Calculated properties

PdAlF<sub>6</sub> (C2/m), at the lattice parameters of PdInF<sub>6</sub> | DFT (PBEsol) (remark: doubtful: the average over energy may be far from the value at the Fermi level itself, and can even change the other way) | density of states within about 0.2 eV of the Fermi energy 0.668 states/eV per atom
V<sub>2</sub>W<sub>2</sub>C<sub>3</sub> (C2/m) | AM05 | density of states within about 0.2 eV of the Fermi energy 0.519 states/eV per atom
Ca3SiO (Pnma), -0.75% uniaxial strain along [100] | vdW-DF2 | calculated electronic band gap 0.41 eV; vs expt.: unstrained Ca3SiO (Pnma): band gap = 0.87 eV (powder, diffuse reflectance)
Sr2SnO4 (P42/ncm), +0.5% uniaxial strain along [001] | HSE06 hybrid DFT | cell length a 5.773 Å | cell parameter along the c axis 12.53 Å | crystallographic density D<sub>x</sub> 5.693 g/cm3 | average nearest-neighbor distance 2.159 Å | minimum distance from Sn to its nearest neighbors 2.041 Å | longest Sn–neighbour distance in the first coordination sphere 2.067 Å
WTeO<sub>6</sub> (Cmmm), -0.8% biaxial strain parallel to (100) | DFT (PBEsol) | V/N 14.4 Å^3/atom
Mo<sub>2</sub>PtCo<sub>5</sub> (Amm2) | r2SCAN meta-GGA (remark: doubtful: two programs disagree under PBEsol) | refractive index n (λ = 589 nm) 5.430 | imaginary part of the refractive index at 589 nm 5.220 | imaginary part of the refractive index at 193 nm 2.278
HfSSe (Pm) | HSEsol | calculated electronic band gap 1.09 eV
Co2PdSiO4 (Fmm2), -1.5% biaxial strain in the (001) plane | LDA+U | highest spin moment of any atom 2.590 Bohr magnetons
CsSbF<sub>4</sub> (C2) | HSE06+BSE | lowest direct exciton binding energy 1.690 eV | E<sub>opt</sub> (first bright exciton) 3.988 eV | real part of the complex refractive index at 589 nm with excitonic effects 1.723
U2NiZnSn2 (P-6m2), +1% biaxial strain in the (0001) plane | vdW-DF-cx | density of states within about 0.2 eV of the Fermi energy 1.384 states/eV per atom | degree of spin polarisation around E<sub>F</sub> 29.15 % | highest spin moment of any atom 2.347 Bohr magnetons
Nb<sub>2</sub>TaAl (P4/mmm) | rSCAN | V/N 17.4 Å^3/atom
MgCs<sub>2</sub>SiTeSe<sub>3</sub> (Cm) | DFT (PBEsol) | average electron effective mass 0.58 m₀
VIrCoNi (Pmmm) | DFT-LDA | lowest Γ-point phonon frequency excluding acoustic modes (imaginary reported as negative) 151.4 1/cm
Rb<sub>4</sub>CuAu<sub>3</sub>O<sub>8</sub> (Cm), at a pressure of 2 GPa | HSE06 hybrid DFT (remark: doubtful: two programs disagree under PBEsol) | calculated electronic band gap 2.46 eV
Zr<sub>8</sub>Ag<sub>4</sub>Zn<sub>3</sub>Hg (Immm) | DFT (PBEsol) | density of states within about 0.4 eV of the Fermi energy 0.936 states/eV per atom
Mn<sub>2</sub>Co<sub>3</sub>PtNi<sub>2</sub> (Pmm2) | MACE-MPA-0 (machine-learned potential) | E<sub>f</sub> -0.09 eV/atom
Ca<sub>2</sub>LaInS<sub>4</sub> (P2/m), -2.4% biaxial strain parallel to (001) | HSE06 hybrid DFT | calculated E<sub>g</sub> (direct) 1.004 eV
Bi<sub>3</sub>SbS<sub>3</sub> (P2<sub>1</sub>/m) | PET-OMAD-S (machine-learned potential) (remark: without LO-TO splitting) | highest-frequency Γ mode without LO–TO splitting 278 1/cm
In<sub>6</sub>AlN<sub>5</sub>Sb<sub>2</sub> (R3m) | PET-OMAD-S (machine-learned potential) | V/N 18.8 Å^3/atom
Ba<sub>2</sub>Sr<sub>2</sub>Se<sub>3</sub>Te (Pmmm), -1% biaxial strain parallel to (001) | HSE06 hybrid DFT | longest Ba–neighbour distance in the first coordination sphere 3.382 Å | strain along the (001) plane normal 0.685 %
InSbTe<sub>2</sub> (C2/m) | SOGGA | V/N 35.5 Å^3/atom
Sr<sub>2</sub>Ca<sub>3</sub>Ir<sub>2</sub> (C2/m) | mBEEF | E<sub>f</sub> -0.11 eV/atom
RhPtAgAl (F-43m), at a pressure of 5 GPa | TM | V/N 14.6 Å^3/atom
C2H6N4O2 (P21/c) | MACE-MPA-0+D3(BJ) (machine-learned potential) (remark: doubtful: it relaxed to a cell whose proportions differ from the given one's by over 8%) | E<sub>f</sub> -0.53 eV/atom
Ba<sub>2</sub>AuO<sub>2</sub>I (R-3m) | DFT-LDA | E<sub>f</sub> -2.23 eV/atom
Ca<sub>2</sub>MgNi<sub>4</sub>Al<sub>3</sub> (P-4m2), +0.8% [001] uniaxial strain | vdW-DF2 | calculated electronic band gap 0.00 eV
CoPt<sub>2</sub>Ni<sub>3</sub>GeSi<sub>5</sub> (Pmm2) | DFT (PBEsol) | density of states within about 0.4 eV of the Fermi energy 0.317 states/eV per atom
C<sub>6</sub>H<sub>6</sub>N<sub>2</sub>O<sub>5</sub> (P2<sub>1</sub>/c) | rVV10 (remark: doubtful) | average electron effective mass 7.85 m₀
Sc<sub>2</sub>Se<sub>2</sub>Te (Immm), +0.5% biaxial strain parallel to (001) | DFT (PBEsol) (remark: doubtful) | average electron effective mass 0.42 m₀
MgZnO2 (C2/m) | DFT (PBEsol) | lowest Γ-point phonon frequency excluding acoustic modes (imaginary reported as negative) 121.7 1/cm | mean high-frequency relative permittivity 4.120 | directionally averaged long-wavelength refractive index 2.030
Sc<sub>3</sub>IrRhGe (I4/mmm) | GAM (remark: doubtful: it relaxed to a cell whose proportions differ from the given one's by over 8%) | V/N 17.7 Å^3/atom
VAl<sub>8</sub> (I4/mmm) | TASK | density of states within about 0.2 eV of the Fermi energy 0.431 states/eV per atom | degree of spin polarisation around E<sub>F</sub> 8.99 % | highest spin moment of any atom 2.231 Bohr magnetons